First-principles data

HfSnO4 (No. 65), +3% shear deformation between [010] and [001] by PBE (remark: without LO-TO splitting) => top optical phonon 725 cm⁻¹
InGa2P2As (No. 156), external pressure of 2 GPa by PET-MAD-S 1.6 (machine-learned potential) (remark: without LO-TO splitting) => top optical phonon 367 cm⁻¹
Fe5Co3Pd2 (No. 123) by PET-OMat-S (machine-learned potential) (remark: without LO-TO splitting) => top optical phonon 268 cm⁻¹
tungsten diselenide (WSe2), nanosheet by PET-OMAD-S (machine-learned potential) (remark: without LO-TO splitting) => top optical phonon 306 cm⁻¹
NaCl-type yttrium bismuthide by r2SCAN (remark: without LO-TO splitting) => top optical phonon 138 cm⁻¹
sodium lanthanum titanate (NaLaTi2O6) (No. 121) by SevenNet-0 (machine-learned potential) (remark: without LO-TO splitting) => top optical phonon 779 cm⁻¹
Cs2SnCdCl6 (P4/mmm), on the lattice of Cs2SnGeCl6 by PBEsol (remark: without LO-TO splitting) => top optical phonon 237 cm⁻¹
zinc-blende ZnO by PBE+D4+U (remark: without LO-TO splitting) => top optical phonon 396 cm⁻¹ [experimental value: ZnO (P63mc): highest zone-centre phonon = 551.7 cm⁻¹ (single crystal, 10 K, inelastic neutron scattering)]